DFT results

nickel orthosilicate (No. 227), -1% uniaxial strain along [111]
functional: MVS
largest atomic spin magnetic moment: 1.672 Bohr magnetons
experimental value: unstrained Ni2SiO4 (Pnma): ordered moment 2.03 μB (for Ni, 2 K, neutron powder diffraction)

triuranium octaoxide (No. 63)
functional: HSE12s
largest atomic spin magnetic moment: 0.876 Bohr magnetons

RbErS2 (No. 166), -2% uniaxial strain along [1-100]
functional: GGA-PBEsol
largest atomic spin magnetic moment: 2.732 Bohr magnetons
elastic strain energy: -8.103 meV atom⁻¹
stress along the uniaxial loading direction (positive for tension): -0.798 GPa

FePd3 (No. 59), spins up-up-down-down
functional: GGA-PBEsol
largest atomic spin magnetic moment: 3.204 Bohr magnetons
energy referenced to the calculation started from parallel spins: 95.34 meV per Fe atom
DOS near EF (about ±0.4 eV): 0.988 states/eV per atom
experimental value: FePd3 (AuCu3 type, Pm-3m): ordered moment 2.73 μB (for Fe, literature value, atomic order possibly incomplete)